Simulation summary

[GGA-PBEsol] LiAg3Al4O8 (C2): E_f = -2.12 eV atom⁻¹
[r²SCAN] strontium hafnium oxide (Pnma): calculated band-gap energy = 4.76 eV; vs experimental value: SrHfO3 (Pnma): band gap 6.1 eV (film, spectroscopic ellipsometry)
[GW (G0W0 from PBE)] wurtzite aluminium arsenide (P63mc), +1.5% biaxial strain in the (0001) plane: calculated smallest direct gap = 2.238 eV; vs experimental value: unstrained AlAs (zincblende, F-43m): smallest direct gap 3.03 eV (300 K, excitonic gap, photoluminescence)
[r²SCAN] palladium monogermanide (P63/mmc): near-Fermi-level density of states (DOS, window half-width ≈ 0.2 eV) = 0.392 states/eV per atom, average v_F = 8.838 10⁵ m/s
[PET-OMAD-S (machine-learned potential)] PtPdHg2 (C2/m): E_f = -0.08 eV atom⁻¹
[DFT-LDA] InGa2AlO6 (R3), -4.5% biaxial strain in the (0001) plane: calculated band-gap energy = 2.82 eV
[PET-MAD-S 1.6 (machine-learned potential)] IrPd3GeSi3 (R3), at 4.5 GPa: atomic volume = 13.9 Å^3/atom
[GGA-PBEsol] ordered Ba0.5Sr0.5TiO3 (Pmm2) (remark: without LO-TO splitting): highest Γ-point phonon frequency = 762 cm⁻¹
[GGA-PBE] ordered CrHf0.5Ti0.5N2 (P2/m), +3.6% shear strain between [100] and [010]: magnetization M = 0.51 μB/atom
[GGA-PBEsol] high quartz (silicon(IV) oxide), +1.5% uniaxial strain along [1-100], other dimensions held: calculated smallest direct gap = 5.671 eV; vs experimental value: unstrained SiO2 (P42/mnm): optical gap 8.75 eV (single crystal, 290 K, optical absorption threshold)
[GGA-PBE] orthorhombic perovskite barium metatitanate, +2% uniaxial strain along [010]: ΔE vs. the undeformed cell = 2.244 meV atom⁻¹, axial stress under uniaxial loading (tensile positive) = 2.833 GPa
[GGA-PBE] WO2 (P21/c): atomic volume = 10.2 Å^3/atom; vs experimental value: volume 11.09 Å³/atom (diffraction)
[r²SCAN] SnGe2O3 (P4/mmm): near-Fermi-level density of states (DOS, window half-width ≈ 0.4 eV) = 0.240 states/eV per atom
[PW91] FeYAsS (P4/nmm), spins alternating (110) planes: calculated band-gap energy = 0.00 eV
[GGA-PBEsol] vanadium nickel silicide VNiSi (F-43m): atomic volume = 13.3 Å^3/atom
[rev-vdW-DF2] GeBi4Te7 (P-3m1), +2.25% shear strain between [1-100] and [0001]: ΔE vs. the undeformed cell = 1.642 meV atom⁻¹, shearing stress (τ) = 0.719 GPa
[GGA-PBEsol] barium lead tin oxide BaPbSn2O6 (P4/mmm): bulk elastic modulus = 156 GPa
[PBE+U] Ge2Fe2O5 (P-3m1): near-Fermi-level density of states (DOS, window half-width ≈ 0.2 eV) = 0.408 states/eV per atom, DOS spin polarization near E_F = -44.38 %, largest single-site spin moment (m_max) = 3.675 μB
[DFT-LDA] strontium iron iodide Sr2FeI6 (Fm-3m), at 4 GPa: atomic volume = 28.8 Å^3/atom
[PET-OMat-S (machine-learned potential)] scandium lead tantalum oxide ScPb2TaO6 (Amm2), +2% biaxial strain in the (001) plane, other dimensions held: lowest zone-center optical phonon frequency (negative if imaginary) = 36.07 cm⁻¹
[GGA-PBE] lead phosphide PbP (P4/mmm) (remark: doubtful): average v_F = 10.64 10⁵ m/s
[GGA-PBE] Sc3TlN (Pm-3m) (remark: without LO-TO splitting): highest Γ-point phonon frequency = 457 cm⁻¹
[MACE-MPA-0 (machine-learned potential)] B2 YZn (Pm-3m): bulk elastic modulus = 57 GPa; vs experimental value: bulk modulus 62 GPa
[WC] La-Rh-Pb compound LaRhPb3 (I4mm): atomic volume = 27.0 Å^3/atom
[PBE+D3(BJ)] moncheite (platinum ditelluride), +1% biaxial strain in the (10-10) plane: lowest zone-center optical phonon frequency (negative if imaginary) = 100.3 cm⁻¹
[DFT-LDA] zinc-blende aluminum monophosphide (F-43m), -1.2% biaxial strain in the (110) plane: lowest zone-center optical phonon frequency (negative if imaginary) = 446.3 cm⁻¹
[GGA-PBEsol] ordered Hf0.5Zr0.5O2 (Pmmn), -1.5% biaxial strain in the (001) plane: calculated smallest direct gap = 4.288 eV
[PBE+D3] MgAlCH (P4/mmm), -1.5% uniaxial strain along [110]: atomic volume = 9.8 Å^3/atom
[GGA-PBEsol] Mo-Ag compound MoAg (Cmmm), +2.4% uniaxial strain along [100]: atomic volume = 15.7 Å^3/atom
[DFT-LDA] BiSbSe3 (R3m): E_f = 0.03 eV atom⁻¹
[GGA-PBEsol] InBAl2N4 (Cm): E_f = -0.78 eV atom⁻¹
[optB88-vdW] scandium titanium bismuth oxide Sc2TiBiO6 (R3) (remark: doubtful: the gap is so narrow that the bands may be crossed or inverted): calculated band-gap energy = 0.12 eV